We ran LDA on SbGa3P4 (P3m1) and found that its lowest optical phonon at the zone centre (negative if imaginary) is -34.19 cm⁻¹. When Cd2Ge2AsP3 (No. 5) is calculated with WC, the volume is 22.8 Å³ per atom. When Cd2MgS2Te (No. 119) is calculated with SevenNet-l3i5 (machine-learned potential) (remark: without LO-TO splitting), the top optical phonon is 302 cm⁻¹. We ran PBEsol on HfTi4MoN6 (No. 123) and found that its density of states within about 0.4 eV of the Fermi level is 0.467 states/eV per atom, its shear modulus (Hill average) is 163.5 GPa, its Young's modulus (Hill average) is 414.8 GPa, its elastic constant C11 is 511.2 GPa, its elastic constant C12 is 255.8 GPa and its elastic constant C13 is 128.9 GPa. We ran PBEsol on W3TiN4 (No. 156) and found that its energy of formation is -0.52 eV per atom. When Ni2SnSb (P-6m2) is calculated with WC, the density of states within about 0.2 eV of the Fermi level is 0.500 states/eV per atom and the mean Fermi velocity is 6.470 10⁵ m/s. When Li4BaP2 (No. 166) is calculated with PBEsol (remark: without LO-TO splitting), the top optical phonon is 433 cm⁻¹. We ran rVV10 on GeBi4Te7 (P-3m1) (-3% biaxial strain in the (0001) plane) and found that its lowest optical phonon at the zone centre (negative if imaginary) is 15.32 cm⁻¹. We ran HSE06 on MgBeZn2S4 (No. 160) and found that its calculated smallest direct gap is 3.880 eV. We ran LDA on Ag2PbSiS2Se2 (No. 5) and found that its energy of formation is -0.39 eV per atom. Experiment gives FeAl (Pm-3m) at ambient pressure an ordered moment of 0 μB (for Fe). We ran TPSS on FeAl (No. 74) (at 6 GPa) (remark: doubtful: the cells may differ in a second way, such as a distortion that only some of them made, so their differences needn't come from the stated change) and found that its density of states within about 0.2 eV of the Fermi level is 0.949 states/eV per atom, its mean Fermi velocity is 2.366 10⁵ m/s, its spin polarisation near the Fermi level is -21.38 % and its largest spin moment on one atom is 1.646 μB. We ran BLYP on Cs2SrF4 (No. 139) (-1% biaxial strain in the (001) plane) and found that its calculated smallest direct gap is 5.675 eV.